First-principles data

Calculations on nickel orthosilicate spinel (+2.4% (111) biaxial strain) with MACE-MPA-0 (machine-learned potential) yield an average volume per atom of 9.9 Å3/atom. In the lab, unstrained Ni2SiO4 (Fd-3m) shows a volume of 9.30 Å³/atom (293 K, diffraction).
Calculations on Si$_2$GeO$_6$ in C2 with CHGNet 0.3.0 (machine-learned potential) yield an average volume per atom of 13.8 Å3/atom.
Calculations on body-centered cubic nickel (under 4.5 GPa pressure) with SevenNet-0 (machine-learned potential) yield an average volume per atom of 10.6 Å3/atom. In experiments on Ni (Fm-3m) at ambient pressure, the volume is 10.94 Å³/atom (diffraction).
With PBE+D3(BJ), we obtain for BiRb$_6$As in P4/mmm (under 3 GPa pressure) an average volume per atom of 34.4 Å3/atom.